compound & space group & case & theory & remark & result & experiment \\
\hline
In$_{2}$Al$_{2}$N$_{3}$Sb & P3m1, No. 156 & -2% biaxial strain in the (0001) plane & r²SCAN+D3(BJ) & - & lattice strain perpendicular to the (0001) planes 0.576 % & - \\
GeSi3O8 & C2 & -1.5% uniaxial strain along [010] & RPBE & - & conduction-band effective mass 0.66 m_0 & - \\
Ga$_{2}$AlSb$_{3}$ & I-4m2, No. 119 & - & LDA & - & mean atomic volume 28 Å³ per atom & - \\
ZrSiO4 & Cmmm & - & CHGNet 0.3.0 (machine-learned potential) & - & mean atomic volume 11 Å³ per atom & ZrSiO4 (I41/amd): volume = 10.97 Å³/atom (diffraction) \\
RuAs & Pnma & - & MACE-MPA-0 (machine-learned potential) & doubtful: it relaxed to a cell whose proportions differ from the given one's by over 8% & mean atomic volume 16 Å³ per atom & - \\
Hf3ZrS4Se4 & P3m1 & +0.8% biaxial strain in the (0001) plane & GGA-PBE & - & conduction-band effective mass 0.54 m_0 & - \\
In$_{4}$Ga$_{4}$N$_{3}$As$_{5}$ & P3m1, No. 156 & - & GGA-PBE & - & mass density 5.529 g cm⁻³; nearest-neighbor distance averaged over all atoms 2.311 Å; length of lattice vector a 4.006 Å; c-axis lattice parameter 24.95 Å; average N-site bond length (4 nearest neighbors) 2.243 Å & - \\
NiSi2 & Fm-3m & +1.5% biaxial strain in the (001) plane & LDA & - & N(E) within ~0.2 eV of E$_{F}$ 0.291 states/eV per atom; average Fermi velocity 6.618 10⁵ m/s; total energy per atom referenced to zero strain 2.721 meV/atom; average in-plane stress (tensile positive) 2.405 GPa & - \\
Cs$_{5}$Sr$_{2}$As$_{3}$ & I4/mmm, No. 139 & +1.5% biaxial strain in the (100) plane & PET-MAD-S 1.6 (machine-learned potential) & - & mean atomic volume 43 Å³ per atom & - \\
DyPtBi & F-43m, No. 216 & - & PET-OMat-S (machine-learned potential) & - & longitudinal wave velocity of the polycrystalline aggregate 3.437 km/s; transverse acoustic velocity v$_{T}$ in polycrystalline form 1.902 km/s; θ$_{D}$ from the mean sound velocity 214.3 K & - \\
Ti$_{2}$NbVO$_{8}$ & Pmmm, No. 47 & - & r²SCAN & doubtful: it includes the strain energy of another functional's geometry & ΔH$_{f}$ -3.0 eV per atom & - \\
trigonal VReS3Se & P3m1 & - & PBE+D3(BJ) & - & N(E) within ~0.2 eV of E$_{F}$ 0.694 states/eV per atom; spin polarisation near the Fermi level -4.08 %; largest local magnetic moment (spin contribution) 0.527 Bohr magnetons & - \\
Sr2HfPbO6 & P4/mmm & - & r²SCAN & doubtful & directionally averaged hole effective mass (harmonic mean) 0.555 m_0 & - \\
Al5PAs2Sb2 & Cm & - & PET-MAD-S 1.6 (machine-learned potential) & - & mean atomic volume 25 Å³ per atom & - \\
NaNO$_{2}$ & Imm2, No. 44 & +0.8% uniaxial strain along [010] & GGA-PBE & - & mean atomic volume 14 Å³ per atom & unstrained NaNO2 (Imm2): volume = 13.00 Å³/atom (30 K, diffraction) \\
CoAg$_{3}$ & Cmmm, No. 65 & - & PET-OMat-S (machine-learned potential) & - & mean atomic volume 16 Å³ per atom & - \\